At the r2SCAN+rVV10 level, Cs2Cd3Te4 [Ibam, no. 72] shows a volume of 37.9 Å³/atom. As measured, it has a volume of 37.08 Å³/atom (diffraction). At the r2SCAN+rVV10 level, Ca2Y2Te5 [P-3m1, no. 164] shows a volume of 33.4 Å³/atom. According to DFT-PBEsol, TiW2C3 [P63/mmc, no. 194] has a volume of 10.0 Å³/atom. At the r2SCAN+rVV10 level, YGaTe [P-3m1, no. 164] shows a volume of 28.5 Å³/atom. At the DFT-r2SCAN level, ordered In0.5Al0.5F2 [C2/c, no. 15] shows a volume of 13.4 Å³/atom. According to r2SCAN+rVV10, Ag3TaTe4 [P-43m, no. 215] has a volume of 32.2 Å³/atom. According to DFT-r2SCAN, Fe2TaAl [P4/mmm, no. 123] has a volume of 12.6 Å³/atom. At the DFT-r2SCAN level, Na3SbO [P-1, no. 2] shows a volume of 22.8 Å³/atom. At the r2SCAN+rVV10 level, In4Te3 [Pnnm, no. 58] shows a volume of 32.1 Å³/atom. In experiments on it, the volume is 31.62 Å³/atom (diffraction). At the DFT-r2SCAN level, Ni11Ru11Al20Te2 [P-4m2] shows a volume of 12.9 Å³/atom. According to r2SCAN+rVV10, Zn2Ti3Se2S6 [P4332, no. 212] has a volume of 20.4 Å³/atom. According to r2SCAN+rVV10, Li3Cd28VSe32 [R3m, no. 160] has a volume of 27.9 Å³/atom. According to DFT-r2SCAN, Ca47Sc2Al17 [P1] has a volume of 32.2 Å³/atom. According to DFT-r2SCAN, ZnH(OH) [P213, no. 198] has a volume of 9.3 Å³/atom. According to r2SCAN+rVV10, Rb3Ga13As10 [Pm-3, no. 200] has a volume of 23.8 Å³/atom. At the DFT-r2SCAN level, Y2MgB4O10 [P21/c, no. 14] shows a volume of 9.0 Å³/atom.